Sb2Te3 (Pnma, No. 62) by HSE06+D3 -> atomic volume 30.5 A^3/atom [lab value: Sb2Te3 (R-3m): volume = 31.24 Å³/atom (diffraction)]
Na3Al14Ge2 (I4/mmm, No. 139) by r²SCAN+rVV10 -> D_calc 2.80 g/cm3, energy relative to competing phases 47 meV per atom, energy of cohesion 3.40 eV atom⁻¹, DOS at the Fermi level 0.36 per eV per atom
Rb2GdThO3N (Pm, No. 6) by an estimate of Ce³⁺'s light (r²SCAN+U ΔSCF and a learned potential's force constants, scaled to measurement) -> est. Ce(III) 5d-to-4f transition energy in emission 1.78 eV
La6Sn6V5S22 (P-1) by r²SCAN+rVV10 -> D_calc 4.87 g/cm3, energy relative to competing phases 7 meV per atom, energy of cohesion 5.08 eV atom⁻¹, DOS at the Fermi level 0.13 per eV per atom
C15 TiFe2 (Fd-3m, No. 227) by r²SCAN -> atomic volume 13.3 A^3/atom [lab value: TiFe2 (P63/mmc): volume = 13.00 Å³/atom (diffraction)]
cristobalite-type BPO4 (I-4, No. 82) by r²SCAN+rVV10 -> shear modulus G 67 GPa, E 150 GPa
KNa3Ba2O4 (P21/m) by HSE -> calculated minimum direct band gap 4.13 eV
IrBiSb (P21/c, No. 14) by HSE -> calculated minimum direct band gap 0.61 eV, calculated band-gap energy (incl. SOC) 0.28 eV
Al8Ge (I4/mmm, No. 139), (301) surface plane by r²SCAN -> surface energy γ 0.84 J/m^2
Ni8Pt8B (I4/mmm, No. 139) by r²SCAN -> shear modulus G 83 GPa, E 221 GPa
ZrAsP (Pnma) by r²SCAN -> ΔHf -0.98 eV atom⁻¹
Y2FeB6 (Pbam, No. 55) by r²SCAN -> atomic volume 10.3 A^3/atom
WMo2C3 (R32, No. 155) by r²SCAN -> D_calc 10.99 g/cm3, energy relative to competing phases 0 meV per atom, energy of cohesion 7.18 eV atom⁻¹, DOS at the Fermi level 0.16 per eV per atom
Co5Si3 (P63/mcm, No. 193) by r²SCAN -> ΔHf -0.31 eV atom⁻¹
Tl2CuVSe4 (Pmn21) by r²SCAN+rVV10 -> D_calc 6.65 g/cm3, energy of cohesion 3.65 eV atom⁻¹
La3Ga3V2O12 (Ia-3d) by r²SCAN -> ΔHf -2.90 eV atom⁻¹
Ca2PN3 (Cmce) by r²SCAN -> bulk modulus B 130 GPa
Pd2Sn (Pnma), neutral Sn vacancy, Sn-rich by r²SCAN -> E_f 1.85 eV
B3ON2F (Pnma, No. 62) by r²SCAN+rVV10 -> self-trapping energy EST of a hole 0.07 eV, separation between the STH level and the top of the valence band 0.48 eV
Ti5Ge4 (P41212) by r²SCAN -> shear modulus G 85 GPa, E 212 GPa
Nd2YSbO7 (C2221, No. 20) by GGA-PBEsol -> ΔHf -2.91 eV atom⁻¹
PtPb (P63/mmc) by r²SCAN -> magnetic moment 0.00 μ_B/atom
Ca4NiO6 (R-3c, No. 167), (11-20) surface plane, ISPIN = 1 by r²SCAN -> VBM depth below vacuum 4.22 eV
CaBiO2Cl (I4mm, No. 107) by r²SCAN+rVV10 -> ΔHf -2.27 eV atom⁻¹
Hf3TaNi4InSn3 (P-42m, No. 111) by r²SCAN -> magnetic moment 0.00 μ_B/atom
CsHf8Nb8Si16Sb9Te7 (Cm, No. 8) by r²SCAN+rVV10 -> energy relative to competing phases 50 meV per atom, DOS at the Fermi level 0.22 per eV per atom
Be2GaGe2N5 (Cmc21, No. 36) by HSE -> calculated band gap 3.72 eV
Mn2Ni3Ga (C2/m, No. 12), (42-1) surface plane by r²SCAN -> surface energy γ 1.95 J/m^2
Th3SiS8 (I-42m) by r²SCAN+rVV10 -> ΔHf -1.83 eV atom⁻¹
BiB3O6 (Pca21, No. 29) by r²SCAN -> magnetic moment 0.00 μ_B/atom
TiNi14Si (C2/m, No. 12) by r²SCAN -> site magnetic moment (max.) 0.73 μ_B, μ0M 0.42 T, unsigned degree of spin polarisation at EF 54 %, energy by which FM order is favored over the best competing order 5 meV per magnetic atom
LiCr4N5 (P-1, No. 2) by r²SCAN -> site magnetic moment (max.) 2.17 μ_B, μ0M 0.21 T, unsigned degree of spin polarisation at EF 23 %, energy by which FM order is favored over the best competing order -95 meV per magnetic atom